First-principles data

In experiments on unstrained Fe0.5Ni0.5 (alloy, Fm-3m), the saturation moment per atom is 1.65 μB (magnetisation). We ran PBE on NiFe (R3̄m, rhombohedral) (+0.5% uniaxial strain parallel to [0001]) and found that its magnetic moment per atom is 1.6 μB per atom.
When LiTaO3 (R3c) is measured, the density is 7.45 g/cm³ (3m, single crystal) and a = 5.154, c = 13.784 Å (rhombohedral R3c). When ferroelectric LiTaO3 (R3c) is calculated with PBE, the crystallographic density Dx is 7.226 g/cm3, the average distance from each atom to its closest neighbor is 1.956 Å, the a-axis length is 5.193 Å, the unit cell dimension c is 13.93 Å and the minimum distance from Ta to any other atom is 1.929 Å.
We ran LDA on Ga₄PBiSb₂ (I4̄, tetragonal) and found that its mean atomic volume is 26 Å^3/atom.
Experiment gives unstrained Li9Ge4 (Cmcm) a density of 2.71 g/cm³ (single crystal, X-ray density, X-ray diffraction). We ran PBE on Li₉Ge₄ (P6₃/mmc, hexagonal) (+1.2% uniaxial strain parallel to [0001]) and found that its a-axis length is 4.477 Å, its unit cell dimension c is 24.08 Å, its crystallographic density Dx is 2.804 g/cm3, its average distance from each atom to its closest neighbor is 2.624 Å, its smallest first-neighbour distance of germanium is 2.429 Å and its distance from germanium to the furthest atom in its first coordination sphere is 3.194 Å.
When ZrWC₂ (P6̄m2, hexagonal) (-1.2% uniaxial strain parallel to [11̄00]) is calculated with SevenNet-0 (machine-learned potential), the strain-induced change in total energy is 1.255 meV atom⁻¹ and the uniaxial stress (+ tensile, − compressive) is -2.813 GPa.
In experiments on unstrained SnO2 (P42/mnm), the band gap is 3.6 eV (bulk). We ran LDA (VWN) on SnO₂ (P6₃mc, hexagonal) (biaxially strained by +3% in the (0001) plane) and found that its computed Eg^dir is 0.812 eV.
When ordered InSe₀.₅S₀.₅ (R3m, rhombohedral) (6 GPa) is calculated with r2SCAN+rVV10, the computed VBM–CBM gap is 1.2 eV.
When LiFe₂ZnAs₂ (P4mm, tetragonal) (+1% uniaxial strain parallel to [001]) is calculated with PBE, the lowest Γ-point phonon frequency excluding acoustic modes (imaginary reported as negative) is 114.4 cm-1.
We ran PET-OMat-S+D3(BJ) (machine-learned potential) on ordered MgS₀.₂₅Se₀.₂₅Te₀.₅ (P4̄2m, tetragonal) and found that its elastic stiffness coefficient c44 is 17.83 GPa, its Poisson's ratio (Voigt–Reuss–Hill average) is 0.367, its polycrystalline longitudinal sound velocity is 4.305 km s⁻¹, its vt (polycrystal) is 1.973 km s⁻¹ and its Debye temperature from elastic constants is 217.6 K.
When ordered Sc₀.₇₅Ga₀.₂₅N (R3̄m, rhombohedral) (biaxially strained by -2.4% in the (0001) plane) is calculated with PBE, the mean atomic volume is 11 Å^3/atom.
When Cd₂ZnO₃ (Imm2, orthorhombic) is calculated with PBEsol (remark: doubtful: it includes the strain energy of another functional's geometry), the formation energy per atom is -1.2 eV atom⁻¹.
We ran r²SCAN on a free-standing 2D crystal of ordered Cd₀.₇₅Zn₀.₂₅I₂ and found that its ionization potential is 6.4 eV.
We ran PBEsol on Cd3HgS4 (P3m1) and found that its conduction-band effective mass is 0.07 mₑ.
We ran GW (G0W0 from PBEsol) on ordered Sc₀.₇₅In₀.₂₅N (Cmmm, orthorhombic) and found that its computed Eg^dir is 1.770 eV.
We ran SevenNet-l3i5 (machine-learned potential) on Ga₅AlN₆ (Cm, monoclinic) and found that its GH is 97.50 GPa, its Young's modulus (Voigt–Reuss–Hill average) is 246.9 GPa, its Poisson's ratio (Voigt–Reuss–Hill average) is 0.266, its empirical Vickers hardness estimate is 14.72 GPa, its polycrystalline longitudinal sound velocity is 7.449 km s⁻¹ and its vt (polycrystal) is 4.206 km s⁻¹.
When CoPtPd₂Si₄ (Pm, monoclinic) is calculated with r²SCAN (remark: doubtful: it includes the strain energy of another functional's geometry), the formation energy per atom is -0.5 eV atom⁻¹.
When GeZnO₂ (R3̄m, rhombohedral) is calculated with r²SCAN, the mean atomic volume is 11 Å^3/atom.
Measurements on Nb2O5 (α) find an electron mass of 4 m_e (oxygen-deficient, n-type, Seebeck effect). We ran PBE+D3(BJ) on Nb₂O₅ (P2₁/m, monoclinic) (remark: doubtful) and found that its conduction-band effective mass is 1.02 mₑ.
When Mg₂HgS₃ (P3m1, trigonal) is calculated with PBEsol, the mean atomic volume is 24 Å^3/atom.
Experiment gives PtFe3 (Pm-3m) an ordered moment of 2.7 μB (Cu3Au type, for Fe, 4.2 K, atomically ordered). When L12 PtFe3 (Pm-3m) is calculated with LAK, the density of electronic states g(E) within roughly 0.2 eV on either side of the Fermi level is 0.913 states/eV per atom, the degree of spin polarisation around EF is -77.76 % and the max. atomic spin moment ms is 3.190 Bohr magnetons.
We ran PET-OMat-S (machine-learned potential) on Mn₃Fe₂Ni₅ (P4/mmm, tetragonal) (biaxially strained by +0.75% in the (001) plane) and found that its strain-induced change in total energy is 0.908 meV atom⁻¹ and its avg. in-plane stress (+ = tension) is 1.646 GPa.
When CuAu-ordered AlInAs2 (P-4m2) (+0.8% uniaxial strain along [110]) is calculated with PBEsol, the conduction-band effective mass is 0.05 mₑ.
We ran PBE on ordered Ge₀.₅Si₀.₅O₂ (Cm, monoclinic) (biaxially strained by -2% in the (100) plane) and found that its distance from silicon to the furthest atom in its first coordination sphere is 1.652 Å.
When 1T-PdTe₂ (6 GPa) is calculated with PBEsol, the lowest Γ-point phonon frequency excluding acoustic modes (imaginary reported as negative) is 96.71 cm-1.